trigonal Zn7MgS6Se2 in P3m1, biaxially strained by +3% in the (0001) plane, cell otherwise fixed; GGA-PBEsol; reciprocal of the direction-averaged inverse hole effective mass: 0.393 m0; E_strained − E_unstrained: 17.64 meV/atom; avg. in-plane stress (+ = tension): 4.492 GPa
rhombohedral Zr6CN3 in R3; SCAN; computed Eg: 0.0 eV
monoclinic NbTa3O10 in Pm; MACE-MPA-0 (machine-learned potential) (remark: doubtful); formation energy: -3.0 eV/atom
BaAl2HfO6 in P4/mmm; PET-OMAD-S (machine-learned potential); volume: 10 Å³ per atom
orthorhombic Al2Se2ClBr in Pmm2, -2.4% (001) biaxial strain; PET-MAD-S 1.6+D3(BJ) (machine-learned potential); E_strained − E_unstrained: 11.49 meV/atom; avg. in-plane stress (+ = tension): -3.487 GPa
MnFeAl2Sn2 in P-4m2, -2.4% biaxial strain in the (001) plane; GGA-PBEsol; unit cell dimension a: 3.980 angstrom; c: 6.072 angstrom; mass density: 6.942 g/cm3; average nearest-neighbor distance ⟨dNN⟩: 2.562 angstrom; shortest Sn–neighbor distance in the first coordination shell: 2.685 angstrom; longest Sn–neighbour distance in the first coordination sphere: 3.317 angstrom
orthorhombic AlCuCoHf in Pmm2, in the unit cell of TiCoCuAl; DFT-LDA; DOS near EF (about ±0.2 eV): 0.585 states/eV per atom; mean Fermi velocity ⟨vF⟩: 4.204 10⁵ m/s
tetragonal VLaNaO4 in I4mm, under +3.6% shear between [001] and [100]; GGA-PBE; average nearest-neighbor distance ⟨dNN⟩: 2.049 angstrom; shortest O–neighbor distance in the first coordination shell: 1.842 angstrom; longest O–neighbour distance in the first coordination sphere: 2.336 angstrom
monoclinic Al2GaScN4 in Pm, -1.6% (001) biaxial strain; GGA-PBE; E_strained − E_unstrained: 5.852 meV/atom; avg. in-plane stress (+ = tension): -4.871 GPa
monoclinic Si6Ge3CSn2 in Cm, biaxially strained by -2.25% in the (001) plane, cell otherwise fixed; r²SCAN; average nearest-neighbor distance ⟨dNN⟩: 2.254 angstrom; shortest Ge–neighbor distance in the first coordination shell: 2.039 angstrom; longest Ge–neighbour distance in the first coordination sphere: 2.384 angstrom
W2V2S7Se in Pm; optB88-vdW; magnetic moment per atom: 0.1 Bohr magnetons per atom
Pb2ZnSeTe2 in P-3m1; PET-OMat-S (machine-learned potential); min. optical phonon freq. at Γ (imag. as negative): -30.95 cm⁻¹
In5PAs4 in Cm, -1.5% biaxial strain in the (001) plane; PET-OMat-S (machine-learned potential); E_strained − E_unstrained: 3.592 meV/atom; avg. in-plane stress (+ = tension): -1.335 GPa
tetragonal Zn3Fe8VO16 in P-4m2; PBE+U; formation energy: -1.8 eV/atom
B2 TiRu in Pm-3m; GGA-PBE; DOS near EF (about ±0.2 eV): 0.272 states/eV per atom; mean Fermi velocity ⟨vF⟩: 6.329 10⁵ m/s; intraband plasma frequency ωp (isotropic average): 4.713 eV; product of resistivity and electron mean free path, averaged over directions: 15.56 10⁻¹⁶ Ω m²
cubic SnOS in P2_13; GGA-PBE (remark: doubtful); modulus of rigidity (Hill average): 11.64 GPa; VRH Young's modulus: 33.46 GPa; elastic tensor component C11: 103.8 GPa; elastic tensor component C12: 81.71 GPa; elastic tensor component C44: 12.07 GPa; VRH Poisson's ratio: 0.437
wurtzite AlAs in P6_3mc; HSE; computed Eg: 2.4 eV [expt.: AlAs (F-43m): band gap 2.17 eV (300 K, indirect)]
monoclinic Al2B4N5P in Cm, at p = 0.5 GPa; rVV10; DOS near EF (about ±0.4 eV): 0.092 states/eV per atom
monoclinic Ti2SnO6 in C2, +0.5% (001) biaxial strain; rigid-ion Morse (force field) (remark: doubtful: this method may have relaxed the cell to another structure than the given one); volume: 21 Å³ per atom
WSeTe, ultrathin sheet; r²SCAN (remark: without LO-TO splitting); highest-frequency Γ mode without LO–TO splitting: 282 cm⁻¹
LaCo2As2 in I4/mmm; GGA-PBE; magnetic moment per atom: 0.3 Bohr magnetons per atom [expt.: saturation moment per atom 0.2 μB (single crystal, 2 K, magnetization against field)]
tetragonal Mo2W5 in I4/mmm, +2.4% (001) biaxial strain; GGA-PBEsol; volume: 16 Å³ per atom
La3YO6 in P3m1; PBE0; computed Eg (direct): 6.233 eV
triclinic Ge2BiSbTe5 in P1, ordered, space group P1, 67% unlike pairs; PET-MAD-S 1.6 (machine-learned potential); elastic Debye temperature θD: 163.2 K
TaNbCo6 in P4/mmm, +2.4% biaxial strain in the (100) plane; GGA-PBE; c: 7.437 angstrom; mass density: 10.62 g/cm3; average nearest-neighbor distance ⟨dNN⟩: 2.570 angstrom; shortest Ta–neighbor distance in the first coordination shell: 2.570 angstrom; longest Ta–neighbour distance in the first coordination sphere: 2.629 angstrom; out-of-plane strain ε⊥ for the (100) orientation: -2.263 %
Gd2Co2Pb in P4/mbm; PBE+U; formation energy: -0.2 eV/atom
fluorite HfO2; PBEsol+SOC; volume: 11 Å³ per atom [expt.: volume 11.15 Å³/atom (diffraction)]
trigonal ZnCdSeTe in P3m1; RPBE; volume: 31 Å³ per atom
monoclinic Zn5Hg3O8 in Pm; GGA-PBE; volume: 14 Å³ per atom
hexagonal LiNaS2 in P6_3/mmc, biaxially strained by +2.25% in the (0001) plane, cell otherwise fixed; HSE; computed Eg: 2.1 eV
HfVRe in Imma, +2% uniaxial strain along [100]; GGA-PBEsol; unit cell dimension a: 5.263 angstrom; b: 5.169 angstrom; c: 7.237 angstrom; mass density: 14.03 g/cm3; average nearest-neighbor distance ⟨dNN⟩: 2.722 angstrom; shortest V–neighbor distance in the first coordination shell: 2.583 angstrom
Re3S5Se, ultrathin sheet; PET-OMAD-S (machine-learned potential); formation energy: -0.4 eV/atom